Within HSE06, ZnCrF6 (space group R-3) is found to have a calculated E_g (direct) of 3.20 eV. rhombohedral NaZn4As3 (space group R3m) was studied in r²SCAN, where its calculated E_g (direct) equals 0.57 eV. Within HSE06, orthorhombic Bi2O2S (space group Pnnm) is found to have a calculated E_g (direct) of 1.94 eV. orthorhombic V2O3 (space group Ibca) was studied in r²SCANh, where its calculated E_g (direct) equals 1.43 eV and its mass per unit volume equals 4.84 g/cm³. In experiments on V2O3 (R-3c), the density is 4.87 g/cm³ (293 K). In experiments on V2O3 (monoclinic, C2/c), the optical gap is 0.66 eV (low-temperature insulating phase). Within HSE06, monoclinic Ba2BeBiN (space group P2_1/m) is found to have a calculated E_g (direct) of 1.44 eV. Within HSE06, hexagonal LuZn2PS2 (space group P6_3mc) is found to have a calculated E_g (direct) of 2.62 eV. Within HSE06, hexagonal LaBr3 is found to have a calculated E_g (direct) of 4.64 eV. As measured, it has an optical gap of 5.4 eV (10 K, synchrotron luminescence excitation spectra). Within HSE06, tetragonal MgGa2Te4 (space group I-42m) is found to have a calculated E_g (direct) of 1.24 eV. monoclinic TlNbOBr4 (space group C2) was studied in HSE06, where its calculated E_g (direct) equals 2.10 eV. Within r²SCAN, tetragonal Lu2TaO4(AsO4) (space group I-4) is found to have a calculated E_g (direct) of 4.96 eV. Within HSE06, tetragonal BaCdAsF (space group P4/nmm) is found to have a calculated E_g (direct) of 1.65 eV. orthorhombic ordered CdTe0.5S0.5 (space group Pna2_1) was studied in HSEsol, where its calculated E_g (direct) equals 1.76 eV, its calculated E_g (with SOC) equals 1.59 eV, its mass per unit volume equals 5.52 g/cm³ and its energy above the lowest-energy combination of other phases equals 18 meV atom⁻¹.